DFT results

At the HSE level, TiGeO4 in Cmmm shows a calculated largest energy gap near the Fermi level of 2.885 eV and a calculated energy of the lowest unoccupied state relative to the highest occupied state of 2.885 eV.

According to GGA-PBEsol, a Cd atom occupying an Y lattice site (Cd_Y) (site 2 of 2) in CaO6Y2Zr in R3 (1 out of 8) has a calculated largest energy gap near the Fermi level of 4.176 eV and a calculated energy of the lowest unoccupied state relative to the highest occupied state of 0.000 eV.

According to DFT-LDA, a neutral Se-site vacancy (V_Se) (site 6 of 6) in Rb2Se5Si2 in C2/c (36-atom supercell) has a calculated largest energy gap near the Fermi level of 2.092 eV and a calculated energy of the lowest unoccupied state relative to the highest occupied state of 2.092 eV.

At the HSE level, RbBeCl3 in C2/m shows a calculated largest energy gap near the Fermi level of 6.881 eV and a calculated energy of the lowest unoccupied state relative to the highest occupied state of 6.881 eV.

According to HSE, Cs2K2Sb2Zn in R-3m has a calculated largest energy gap near the Fermi level of 1.476 eV and a calculated energy of the lowest unoccupied state relative to the highest occupied state of 1.476 eV.

According to MS-B86bl, a neutral Al interstitial in GaAlNP in Pmn21 (32-atom cell) has a calculated largest energy gap near the Fermi level of 0.541 eV and a calculated energy of the lowest unoccupied state relative to the highest occupied state of 0.000 eV.

At the DD-r2SCANH level, a neutral In-site vacancy (V_In) (site 2 of 2) in ordered In0.25Ga0.25Al0.5N in P3m1 (48-atom supercell) (remark: doubtful) shows a calculated largest energy gap near the Fermi level of 0.974 eV.

According to DD-r2SCANH, a P atom occupying a Ga lattice site (P_Ga) in wolframite-type gallium orthotantalate (1 out of 4) has a calculated largest energy gap near the Fermi level of 3.384 eV and a calculated energy of the lowest unoccupied state relative to the highest occupied state of 3.384 eV. Measurements on undoped GaTaO4 (P2/c) find a band gap of 4.61 eV (powder, diffuse reflectance).

According to DFT-LDA, an I atom occupying a S lattice site (I_S) (site 1 of 3) in ordered GaTe0.25S0.75 in Cm (1 out of 12) has a calculated largest energy gap near the Fermi level of 0.731 eV and a calculated energy of the lowest unoccupied state relative to the highest occupied state of 0.000 eV.

At the HSE level, an Ir atom occupying a Cd lattice site (Ir_Cd) in cadmium diarsenide (CdAs2) in I4122 (1 out of 8) shows a calculated largest energy gap near the Fermi level of 0.457 eV and a calculated energy of the lowest unoccupied state relative to the highest occupied state of 0.000 eV. When undoped CdAs2 (I4122) is measured, the band gap is 1.0 eV (298 K).

At the HSE06+D3 level, a neutral I-site vacancy (V_I) in γ-H4IN (48-atom supercell) shows a calculated largest energy gap near the Fermi level of 3.263 eV, a calculated energy of the lowest unoccupied state relative to the highest occupied state of 0.333 eV, a net magnetic moment of the simulation cell (spin only) of 1 μB and a maximum spin magnetic moment on a single atom of 0.022 μB.

According to HSE, a Bi atom occupying a Te lattice site (Bi_Te) in stannite CdCu2SiTe4 (1 out of 16) has a calculated largest energy gap near the Fermi level of 0.712 eV and a calculated energy of the lowest unoccupied state relative to the highest occupied state of 0.000 eV.

According to r²SCAN, a Pb atom occupying a Li lattice site (Pb_Li) (6-fold site) in CoF6Li2Mg in R3 (1 out of 8) has a calculated largest energy gap near the Fermi level of 1.510 eV and a calculated energy of the lowest unoccupied state relative to the highest occupied state of 0.017 eV.

At the DFT-LDA level, BaP10Si7 in P1 shows a calculated largest energy gap near the Fermi level of 0.684 eV and a calculated energy of the lowest unoccupied state relative to the highest occupied state of 0.684 eV.

According to HSE, a Ta atom occupying a Zn lattice site (Ta_Zn) in LiNbO3-type zinc tin trioxide in R3c (1 out of 8) has a calculated largest energy gap near the Fermi level of 1.633 eV and a calculated energy of the lowest unoccupied state relative to the highest occupied state of 0.000 eV. When undoped ZnSnO3 (R3c) is measured, the band gap is 3.4 eV.

At the r2SCAN+D4 level, a neutral Zn-site vacancy (V_Zn) (site 2 of 5) in MgS3Te3Zn5 in P3m1 (36-atom supercell) (remark: doubtful) shows a calculated largest energy gap near the Fermi level of 0.417 eV.